At the r²SCAN level, monoclinic Hf$_3$Ti$_3$N$_4$O$_6$ (space group Cm) (biaxial ε$_∥$ = -1.2%, (001) plane) shows a longest Hf bond length in the first coordination shell of 2.208 Å and a lattice strain Δd/d$_0$ of the (001) planes of 0.854 %.
At the PBEsol level, orthorhombic GeZr$_3$O$_8$ (space group C222) (remark: doubtful: it includes the strain energy of another functional's geometry) shows an E$_{form}$ of -3.02 eV/atom.
At the GW (G0W0@PBE) level, cubic perovskite lead metastannate (space group Pm-3m) shows a theoretical smallest direct gap of 3.773 eV. In the lab, PbSnO3 (Fd-3m) shows a band gap of 2.8 eV (powder, UV-vis diffuse reflectance).
According to PBE, a sheet of SnSSe (-1.5% uniaxial strain in its plane, at right angles to a shortest lattice vector) (remark: doubtful) has an ionisation energy of 6.29 eV.
At the rev-vdW-DF2 level, monoclinic PdRuCo$_8$ (space group P2/m) (biaxial ε$_∥$ = -3%, (010) plane) shows a net magnetic moment μ of 1.19 Bohr magnetons per atom.
At the PET-OMat-S (machine-learned potential) level, Cu3PS2Se2 (space group C2) (+6.75% shear strain between [100] and [010]) shows a strain-induced change in total energy of 11.71 meV/atom and a τ$_{shear}$ of 2.856 GPa.
At the LDA level, cubic CdO (cadmium monoxide) (space group F-43m) shows a compression modulus of 118 GPa. In the lab, CdO (halite, Fm-3m) shows a bulk modulus of 148 GPa (static compression).
According to PBE, cubic WFe$_{22}$B$_6$ (space group F-43m) has an average volume per atom of 10.2 Å^3/atom.
At the r²SCAN level, PbZnSeTe (space group R3m) shows a lowest optical-branch frequency at the BZ center (negative for an imaginary mode) of 23.60 cm⁻¹.
At the MEAM (force field) level, Cu3Au-type VPt$_3$ (biaxial ε$_∥$ = -1%, (111) plane) shows a strain-induced change in total energy of 3.920 meV/atom and an avg. in-plane stress (+ = tension) of -4.504 GPa.
According to PBEsol, face-centered cubic nickel has a c$_{12}$ of 184.2 GPa, a c$_{44}$ of 146.6 GPa, a maximum site-projected spin moment of 0.588 μ_B, a VRH Poisson's ratio of 0.298, a longitudinal acoustic velocity (polycrystalline average) of 6.272 km s⁻¹ and a polycrystalline shear wave velocity of 3.364 km s⁻¹. When Ni (Fm-3m) is measured, the C12 is 147.3 GPa (cubic, single crystal, 298 K), the C44 is 124.7 GPa (single crystal, 293 K, adiabatic), the ordered moment is 0.62 μB (for Ni, neutron scattering), the Poisson's ratio is 0.31 (polycrystal, 295 K), the longitudinal speed of sound is 5630 m/s (from measured elastic properties) and the transverse speed of sound is 3 km/s (approximate).
At the r²SCAN level, spinel nickel cobalt sulphide shows an average volume per atom of 14.4 Å^3/atom.